Rh3Sn(111) slab (Pm-3m, no. 221), 4.5 Å thick film / rev-vdW-DF2 / electronic density of states near the Fermi level (within about 0.2 eV): 1.301 states/eV per atom
Zn8S3O2SeTe2 (Pmm2, no. 25) / HSE12s / computed energy gap: 0.00 eV
Co2AgAl(11-20) slab (P-6m2, no. 187), 6.7 Å thick film / DFT (r2SCAN) / electronic density of states near the Fermi level (within about 0.2 eV): 0.481 states/eV per atom / spin polarization near the Fermi level: -30.51 % / largest on-site spin moment: 1.944 μ_B
Rb2Ga2As2O (C2/m, no. 12) / DFT (PBEsol) (remark: doubtful) / harmonic average of the effective mass of holes over crystal directions: 0.342 m_0
dimanganese arsenide (F-43m, no. 216) / PBEsol+SOC (remark: doubtful) / electronic density of states near the Fermi level (within about 0.2 eV): 0.582 states/eV per atom / largest on-site spin moment: 2.178 μ_B / magnitude of the largest atomic orbital magnetic moment: 0.015 μ_B; vs lab value: Mn2As (P4/nmm): ordered moment 3.7 μB (for Mn, site I, neutron diffraction)
HoTiGe (P4/nmm, no. 129) / PBEsol+U / electronic density of states near the Fermi level (within about 0.2 eV): 0.812 states/eV per atom / spin polarization near the Fermi level: 13.67 % / largest on-site spin moment: 4.066 μ_B; vs lab value: ordered moment 10 μB (for Ho, at 2 K, by neutron diffraction, on a powder)
C15 ScIr2 (Fd-3m, no. 227), Mg incorporated on the Sc sublattice (MgSc), 1/8 substitution / DFT (r2SCAN) / energy of substitution: 1.63 eV
FePt4(10-11) slab (R-3m, no. 166), 7.1 Å thick film / DFT (r2SCAN) / work function: 5.44 eV
Sc2Zn2Sn, (100) film, about 10 Å thick (on the ordered crystal's own axes) / DFT (r2SCAN) / electronic density of states near the Fermi level (within about 0.2 eV): 0.640 states/eV per atom
Ag10FeCu5 (I4mm, no. 107), two widely spaced dopants / SevenNet-0 (machine-learned potential) / pair interaction energy E_int (negative values indicate attraction): 0.121 eV
HgZn3Se3Te (P3m1) / DFT (r2SCAN) / lattice parameter a: 4.138 angstrom / length of lattice vector c: 13.85 angstrom
D019 WIr3(10-11) slab, 9.7 Å thick film / DFT (r2SCAN) (remark: doubtful) / electronic density of states near the Fermi level (within about 0.2 eV): 0.760 states/eV per atom